formula; space group; system; functional; remark; net magnetic moment [μB/atom]; observed
monoclinic Mg₃HfTiMnN₆; C2; -; PBEsol+SOC; -; 0.2; -
NaGdSe2; R-3m; -; HSE06; -; 1.8; -
hexagonal MoRu₂Co(112̄0) surface; P6̄m2; 4.0 Å thick layer; HSE06; -; 0.6; -
monoclinic Cs₄RuO₄(010) surface; C2/m; 9.9 Å thick layer; r2SCAN; -; 0.2; -
tetragonal MnAu₃(100) surface; I4/mmm; 6.0 Å thick layer; BEEF-vdW; -; 1.1; -
D03 Fe₃Ge; -; -; PBEsol; -; 1.3; saturation moment per atom = 1.323 μB (saturation magnetisation)
MnCu3Al4; P4/mmm; (110) surface, 10.3 Å film; r2SCAN; -; 0.4; -
NaCoF3; Pnma; (100) surface, 5.6 Å film; PBEsol+U; not the ground state; 0.6; -
orthorhombic trimanganese silicide (Mn₃Si); Pmmn; (001) slab, 4.2 Å thick layer; PBEsol; doubtful: the cells may differ in a second way, such as a distortion that only some of them made, so their differences needn't come from the stated change; 0.1; -
rhombohedral Co₃Ni(112̄0) surface; R3̄m; 3.7 Å thick layer; HSE06; -; 1.8; -
MnNi5; Cmmm; -; HSE06; -; 1.3; -
B2 GdAl(110) surface; Pm3̄m; 5.1 Å thick layer; PBEsol; -; 3.7; -
B19 TiAu(100) surface; Pmma; 13.8 Å thick layer; AM05; -; 0.4; -
CoNiCu6; P3m1; -; HSE06; -; 0.4; -
orthorhombic Mg₄TiIn; Amm2; -; PBEsol; -; 0.2; -
tetragonal CoPt₈; I4/mmm; -; r2SCAN; -; 0.5; -
tetragonal Mo₂CoNi(100) surface; I4/mmm; 7.4 Å thick layer; SCAN+rVV10; -; 0.3; -
tetragonal Fe₃Co₂; I4/mmm; -; LDA; -; 2.2; -
rhombohedral Mn₃Si₂; R3̄m; -; r2SCAN; -; 1.5; -
rhombohedral HfZrVS₆; R3; two-dimensional crystal, 2-layer stack; rMS-RPBEl; -; 0.1; -
tetragonal Ti₄CoZn₃(110) surface; P4/mmm; 4.3 Å thick layer; HSEsol; -; 0.5; -
V₇Co₆; -; (101̄1)-oriented slab, about 8 Å thick, with nickel in place of the outermost cobalt; BEEF-vdW; doubtful: the cells may differ in a second way, such as a distortion that only some of them made, so their differences needn't come from the stated change; 0.3; -
tetragonal Pt₄PdNi₅(101) surface; P4/mmm; 10.6 Å thick layer; vdW-DF2; -; 0.5; -
cubic Pu₄Bi₃Sb; Pm3̄m; -; HSE06; -; 2.5; -